compound & symmetry & experimental value & theory & remark & result \\
\hline
MgInBr$_{3}$ & Pnma & - & HSE06 & - & enthalpy of formation -1.28 eV/atom \\
GaAlSb$_{2}$ & P$\bar{4}$m2 & - & r2SCAN+rVV10 & - & cell volume per atom 28.8 Å^3/atom \\
Bi9Zn2Br9 & P321 & - & r2SCAN & - & calculated energy band gap 0.65 eV \\
WSb2O6 & P21/c & WSb2O6 (P-1): volume 14.04 Å³/atom (295 K, diffraction) & r2SCAN & - & cell volume per atom 14.1 Å^3/atom \\
BaI$_{2}$ & Fm$\bar{3}$m & - & derived from HSE06, and from the study of self-trapping (r2SCAN, with the carrier's self-interaction removed) & - & calculated band gap E$_{g}$ less the depth of the STH state 2.62 eV \\
AcPd$_{2}$Al(101) surface & Pnma & - & r2SCAN & - & E$_{surf}$ 0.94 J/m^2 \\
Nd$_{3}$AlTi$_{3}$O$_{12}$(001) surface & P1 & - & r2SCAN & - & E$_{surf}$ 1.17 J/m^2 \\
EuPtSi & P2$_{1}$3 & - & r2SCAN & the magnetic order is undecided & site magnetic moment (max.) 6.80 μB; J$_{s}$ 1.22 T; absolute spin polarisation at the Fermi level 68 %; energy advantage of parallel spin alignment over the best alternative arrangement 2 meV per magnetic atom \\